First-principles data

W3CrB4 (space group Imm2), -1.5% uniaxial strain along [100] by DFT-PBEsol → density of states within about 0.2 eV of the Fermi level 0.430 states/eV per atom, energy relative to the unstrained cell 3.359 meV/atom, uniaxial stress, positive in tension -7.137 GPa
Gd2Zn2Cu (space group C2/m) by DFT-PBEsol → volume 20 Å³/atom
Sc2GeAt2 (space group R-3m) by r²SCAN+D3(BJ) → calculated smallest direct gap 0.931 eV
Nb2Mo3Ru3 (space group Cmmm) by DFT-r2SCAN → volume 15 Å³/atom
CoRhAl4 (space group Cmmm) by DFT-r2SCAN → energy of formation -0.6 eV/atom
Fe3PdPtNi7 (space group Pmmm) by SevenNet-0 (machine-learned potential) (remark: without LO-TO splitting) → top optical phonon 270 cm-1
CrFBr2 (space group Immm) by rev-vdW-DF2 → calculated band gap 0.6 eV
Co3Cu7 (space group C2/m) by DFT-r2SCAN → calculated band gap 0.0 eV
SrZrSbPO8 (space group Cm), on the lattice of SrZrSbAsO8 by DFT-HSE06 → calculated band gap 4.7 eV
SnSb3 (space group R-3m), +2% uniaxial strain along [11-20], other dimensions held by TASK → density of states within about 0.2 eV of the Fermi level 0.261 states/eV per atom
CoMn3 (space group P4/nmm) by PET-OMat-S (machine-learned potential) → volume 11 Å³/atom
Ta3Pt3Cu4 (space group P3m1) by r²SCAN-L (remark: doubtful: it includes the strain energy of another functional's geometry) → energy of formation 0.0 eV/atom
Mg2SnSiN4 (space group I-4), -4.5% biaxial strain in the (001) plane, other dimensions held by r²SCAN+D3(BJ) → calculated smallest direct gap 3.431 eV
C5FeO5 (space group C2/c), at 8 GPa by HSE06+D3 → volume 12 Å³/atom; vs observed: C5FeO5 (C2/c) at ambient pressure: volume 16.01 Å³/atom (diffraction)
Nb6Cr2Sn (space group Imm2), -3% biaxial strain in the (001) plane by DFT-r2SCAN → lattice constant a 3.148 Å, lattice constant b 9.302 Å, lattice constant c 10.09 Å, density 8.768 g/cm³, mean distance to the nearest neighbour 2.657 Å, shortest distance from Nb to its first shell of neighbours 2.585 Å
GaAlPAs (space group P3m1), +3% biaxial strain in the (0001) plane by DFT-PBEsol (remark: without LO-TO splitting) → top optical phonon 387 cm-1